When RhAuPb4 in I422 is calculated with LDA, the calculated energy gap is 0.0 eV.

We ran WC on ZrTa3Nb4N8 in P3m1 ((0001) biaxial strain, ε = +1.5%) and found that its calculated energy gap is 0.0 eV.

When a freestanding sheet of VReSe2S2 (ΔL/L0 = +1% along the in-plane direction orthogonal to a shortest lattice vector, other dimensions clamped) is calculated with PW91, the calculated energy gap is 1.0 eV.

We ran HSE06@PBE on 10H-ZnS (+1.5% equibiaxial strain in (0001), other strain components zero) and found that its calculated energy gap is 3.2 eV. Experiment gives unstrained ZnS (phase not stated) a band gap of 3.68 eV (300 K, direct).

When NbW2Mo in Cmm2 is calculated with GGA-PBE, the calculated energy gap is 0.0 eV.

We ran GGA-PBE on PtNi3Ge2Si2 in P4mm (-2% biaxial strain in the (001) plane) and found that its calculated energy gap is 0.0 eV.

We ran SCAN on 2H-AgAlO2 ((0001) biaxial strain, ε = +3%) and found that its calculated energy gap is 1.9 eV. As measured, unstrained AgAlO2 (orthorhombic β, Pna21) has a band gap of 2.95 eV.

When IrNi3Ge2Si2 in Pm ((001) biaxial strain, ε = +1%) is calculated with r²SCAN+rVV10, the calculated energy gap is 0.0 eV.

We ran GGA-PBE on ordered Ta0.5Nb1.5CN in Cm and found that its calculated energy gap is 0.0 eV.

When cubic GaP is calculated with GW (G0W0 from PBE), the calculated energy gap is 2.1 eV. Experimentally, GaP (F-43m) has a band gap of 2.3 eV (zincblende, 300 K).

When KAg2PS4 in I-42m (6 GPa) is calculated with GGA-PBEsol, the calculated energy gap is 0.9 eV. When KAg2PS4 (I-42m) at ambient pressure is measured, the optical gap is 2.92 eV (at an unstated temperature, from a Tauc plot).

When ordered W0.75Mo0.25S0.75Se1.25 in P3m1 (-3% [11-20] uniaxial strain, lateral dimensions fixed) is calculated with HSE06@PBE, the calculated energy gap is 0.8 eV.

When InBa2NbO6 in P4/mmm (4.5 GPa) is calculated with GGA-PBE (remark: doubtful: the gap is so narrow that the bands may be crossed or inverted), the calculated energy gap is 0.1 eV.

We ran PBE+D3(BJ) on PbZnTe2 in P-4m2 and found that its calculated energy gap is 0.2 eV.

When Rb2Cs2PCl in R-3m is calculated with LDA (remark: doubtful: the gap is so narrow that the bands may be crossed or inverted), the calculated energy gap is 0.1 eV.

When CsLaTi2Se6 in P-6m2 (keeping the CsLaZr2Se6 lattice) is calculated with GGA-PBEsol, the calculated energy gap is 0.0 eV.

When ordered Sn0.5Ge0.5S0.5Se0.5 in R3m is calculated with GGA-PBEsol, the calculated energy gap is 0.2 eV.

When MoSeS in P-3m1 (-1.6% biaxial strain in the (0001) plane) is calculated with LDA (VWN), the calculated energy gap is 0.9 eV. Experimentally, MoSeS (P3m1) has an optical gap of 1.68 eV (film, 1 layer, photoluminescence).

We ran HSE06@PBE on ordered AgGa0.5Al0.5O2 in C2/m and found that its calculated energy gap is 1.6 eV.

We ran LDA on Cu in Fm-3m (at 5 GPa) and found that its calculated energy gap is 0.0 eV. Experimentally, Cu (Fm-3m) at ambient pressure has a band gap of 0 eV (a metal, no gap).

When LaTi2TaO8 in I-4m2 is calculated with B3LYP, the calculated energy gap is 4.2 eV.

When ordered Ge0.25Si0.75O2 in P321 ((0001) biaxial strain, ε = +2%) is calculated with GGA-PBE, the calculated energy gap is 4.5 eV.

We ran optB88-vdW on ScInGaN3 in Imm2 and found that its calculated energy gap is 1.1 eV.

We ran HSE06@PBE on CaTe in P6_3/mmc and found that its calculated energy gap is 2.9 eV. In the lab, CaTe (Fm-3m) shows an optical gap of 4.1 eV.